Calculations on BaS3 [Aea2] with HSE06 yield a calculated bandgap of 2.19 eV. Experiment gives BaS3 (P-421m) an optical gap of 2.6 eV (give or take 0.1, at room temperature, from a Tauc plot of transmittance, on a polycrystalline film). Calculations on BaSrAl4S4Se4 [C222] with DD-RSH-CAM yield a calculated bandgap of 5.12 eV. Calculations on V2Au [C2/m] (uniaxially strained by -2.4% along [001], zero transverse strain) with HSE06 yield a calculated bandgap of 0.00 eV. Calculations on Li2TaNbO6 [Amm2] (biaxial ε_∥ = -0.5%, (001) plane) with HSE06 yield a calculated bandgap of 5.03 eV. Calculations on B2NP [Pmn21] (at a pressure of 6 GPa) with GFN1-xTB (tight binding) yield a calculated bandgap of 1.94 eV. Calculations on Li2Tl2STe3 [C2] (biaxial ε_∥ = +1%, (001) plane) with evGW@r2SCAN yield a calculated bandgap of 1.64 eV. Calculations on cinnabar (HgS) [P3221] with r2SCAN+D3(BJ) yield a calculated bandgap of 1.73 eV. In the lab, it shows a band gap of 2.0 eV. With PBE0, we obtain for BaSrMo2O8 [I-4m2] a calculated bandgap of 6.17 eV. Measurements on BaSrMo2O8 (alloy, I41/a) find a band gap of 4.71 eV (nanostructure, UV-visible absorption). With DD-r2SCANH, we obtain for scheelite-type LaAsO4 a calculated bandgap of 7.66 eV. Calculations on SrCa3Te4 [Cmmm] with HSE06 yield a calculated bandgap of 2.36 eV. With LDA, we obtain for TiTaSe [P4/nmm] a calculated bandgap of 0.00 eV. Calculations on stannite Ag2ZnSiS4 with MN15-L yield a calculated bandgap of 2.01 eV. In experiments on Ag2ZnSiS4 (Pc), the optical gap is 3.28 eV. With PBEsol, we obtain for MgCu2GeTe4 [I-42m] (biaxial ε_∥ = +1.5%, (001) plane) (remark: doubtful: the gap is so narrow that the bands may be crossed or inverted) a calculated bandgap of 0.04 eV. With M05, we obtain for CsBiTe2 [R3m] a calculated bandgap of 2.52 eV. With HISS+SOC, we obtain for Li3Te [Pm-3m] (lattice fixed to that of Ag3Te) a calculated bandgap of 0.00 eV. Calculations on Sr2LaCu [P4mm] (lattice fixed to that of Ca2LaCu) with PBEsol yield a calculated bandgap of 0.00 eV. Calculations on Y2RhAuAl4 [Amm2] with HISS+SOC yield a calculated bandgap of 0.00 eV. With LDA, we obtain for RbIrS2 [R3m] a calculated bandgap of 1.13 eV. With PBEsol, we obtain for La3Y3Zn3AlIn2 [Imm2] a calculated bandgap of 0.00 eV. Calculations on GeSi7C2 [R3m] with HSE12s yield a calculated bandgap of 0.00 eV. With HSE06, we obtain for BaAlAuGa2 [Imm2] a calculated bandgap of 0.00 eV. Calculations on LaYSb2B2N2 [P4mm] with r2SCAN yield a calculated bandgap of 0.00 eV. With PBEsol+D3, we obtain for SrCdBiF [P4/nmm] (uniaxially strained by +2% along [110], zero transverse strain) a calculated bandgap of 0.17 eV. With HSE06, we obtain for Co3Pt6Ni2Pd [P-1] a calculated bandgap of 0.00 eV. With HSE06, we obtain for Cu5Ga [Cmmm] (biaxial ε_∥ = -1%, (001) plane) a calculated bandgap of 0.00 eV. Calculations on Ta2NbSe6H3 [Cm] with r2SCAN+rVV10 yield a calculated bandgap of 1.78 eV. With LDA, we obtain for Ga3BP4 [R3m] (at a pressure of 10 GPa) a calculated bandgap of 0.56 eV. Calculations on AcSCl [F-43m] (+1% biaxial strain in the (111) plane, other dimensions held) with HSE06 yield a calculated bandgap of 4.74 eV. With LDA, we obtain for SnZr2Se3Te3 [Cm] a calculated bandgap of 0.00 eV. With HSE06, we obtain for Cd2AsCl [I-42d] a calculated bandgap of 1.38 eV. Calculations on TiRu5Si4 [P4/mmm] with optB88-vdW yield a calculated bandgap of 0.00 eV. With r2SCAN, we obtain for Cd5ZnSeS3Te2 [Cm] a calculated bandgap of 0.91 eV.